Computed values

Compound, Space group, System, Functional, Remark, Result, measured
MgSc5O8, "R-3m, no. 166", -, DFT (r2SCAN), -, resistivity at 300 K 73.5 μΩ cm, -
CaHf3Pt3CuSn3Sb, R3m, -, DFT (r2SCAN), -, density 10.94 g/cm³; energy above competing phases 67 meV/atom; cohesive energy 5.49 eV/atom, -
NiPd3O4, Pmna, temperature: 300, r2SCAN+U, without scattering by spins, lattice thermal conductivity in its best direction at 300 K by the Boltzmann equation in r2SCAN+U 40.85 W/(m K); mean lattice thermal conductivity with one isotope of each element at 300 K by the Boltzmann equation in r2SCAN+U 38.44 W/(m K); lattice thermal conductivity along a at 300 K by the Boltzmann equation in r2SCAN+U 40.85 W/(m K); lattice thermal conductivity along b at 300 K by the Boltzmann equation in r2SCAN+U 30.76 W/(m K); lattice thermal conductivity along c at 300 K by the Boltzmann equation in r2SCAN+U 35.42 W/(m K), -
Q-phase NaNbO3, -, -, DFT (r2SCAN), -, "largest coupling of a longitudinal thickness vibration 43.0 %; largest longitudinal piezoelectric strain coefficient 72.1 pC/N; largest longitudinal piezoelectric stress coefficient 6.17 C/m²; largest transverse coefficient e31,f of a clamped film 5.53 C/m²; largest longitudinal piezoelectric voltage coefficient 84.7 mV m/N; largest harvesting figure e31,f²/ε 39.8 GPa", -
BaInGaS4, "I-4, no. 82", -, hybrid DFT (HSE06), -, calculated least direct gap 3.38 eV; density 3.88 g/cm³; energy above competing phases 53 meV/atom, -
Co3TiO8, P21/c, (010) surface, DFT (r2SCAN), -, work function 7.27 eV, -
Na2LaSbS4, "C2, no. 5", (11-1) face, r2SCAN+rVV10, may be polar, surface energy 0.57 J/m2, -
CaMnSb3, "Pbcm, no. 57", -, DFT (r2SCAN), -, largest atomic moment 3.80 μB; magnetisation 0.00 T; size of the spin polarisation at Fermi level 0.00 %; lead of parallel spins over the best other order -29 meV per magnetic atom, -
HfNiSi, "P6_3/mmc, no. 194", ISPIN = 1, DFT (r2SCAN), -, formation energy -0.79 eV/atom, -
MoO2F, "I4/m, no. 87", temperature: 300, r2SCAN+U, -, share of the heat-carrying phonons' scattering that is by four-phonon collisions at 300 K by the Boltzmann equation in r2SCAN+U 14.5 %; free path beyond which half of the heat is carried at 300 K by the Boltzmann equation in r2SCAN+U 24.9 nm, -
LiTaO2, "P6_3/mmc, no. 194", "temperature: 300, grain: 20", hybrid DFT (HSE06), -, lattice thermal conductivity in its best direction at 300 K by the Boltzmann equation in HSE06 32.05 W/(m K); mean lattice thermal conductivity with one isotope of each element at 300 K by the Boltzmann equation in HSE06 23.45 W/(m K); share of the heat-carrying phonons' scattering that is by four-phonon collisions at 300 K by the Boltzmann equation in HSE06 11.7 %; free path beyond which half of the heat is carried at 300 K by the Boltzmann equation in HSE06 35.9 nm; lattice thermal conductivity along a at 300 K by the Boltzmann equation in HSE06 32.05 W/(m K); lattice thermal conductivity along b at 300 K by the Boltzmann equation in HSE06 32.05 W/(m K), -
Li2PdSn, "F-43m, no. 216", (331) face, DFT (r2SCAN), -, surface energy 0.87 J/m2, -
LiTiOF, "Pc, no. 7", -, DFT (r2SCAN), -, density 3.86 g/cm³; energy above competing phases 422 meV/atom; cohesive energy 5.06 eV/atom, -
Ag2Bi2WO7, Cc, (40-1) surface, r2SCAN+rVV10, -, surface energy 0.77 J/m2, -
LaMgSiN3, "Cc, no. 9", -, hybrid DFT (HSE06), -, magnetic moment 0.00 μB/atom, -
TaW2GeSi5, "I4mm, no. 107", -, DFT (r2SCAN), -, bulk modulus 212 GPa, -
CdTe, "Pm-3n, no. 223", -, r2SCAN+rVV10, -, volume 43.3 Å³/atom, CdTe (F-43m): volume = 34.01 Å³/atom (diffraction)
Eu2Cu9In8, "R-3m, no. 166", -, "r2SCAN, at 300 K with vibrations", -, volume at 300 K with vibrations by r2SCAN 18.44 Å³ per atom, -
PtGeS, "Pca2_1, no. 29", carriers: electrons, hybrid DFT (HSE06), -, "electron mass in HSE06 without spin-orbit coupling, in the lightest direction 0.21 mₑ; electron mass in HSE06 without spin-orbit coupling, in the heaviest direction 0.35 mₑ; assured density-of-states mass of the electrons in HSE06 without spin-orbit coupling 0.64 mₑ; complexity factor of the electrons in HSE06 without spin-orbit coupling 3.9; assured complexity factor of the electrons in HSE06 without spin-orbit coupling 3.9; least vertical distance from the electrons' band to the next, near its edge, in HSE06 without spin-orbit coupling 0.35 eV", -
Ba3Al4O9, P-31c, -, DFT (r2SCAN), -, magnetic moment 0.00 μB/atom, -
Sr6Nb7O21, R-3, (10-11) surface, r2SCAN+rVV10, -, surface energy 1.60 J/m2, -
orthorhombic CuTa2O6, Pmmm, -, r2SCAN+U, -, magnetic moment 0.06 μB/atom, -
Li4Al2Ti5Nb4O25, "P1, no. 1", -, hybrid DFT (HSE06), -, calculated least direct gap 4.01 eV, -
W2ReC3, "P-62c, no. 190", "gap: HSE06, wavelength: 365, period: 100, width: 30, height: 150", "PBEsol, with independent particles", -, film's refractive index n at 365 nm 3.88; film's extinction coefficient k at 365 nm 2.59, -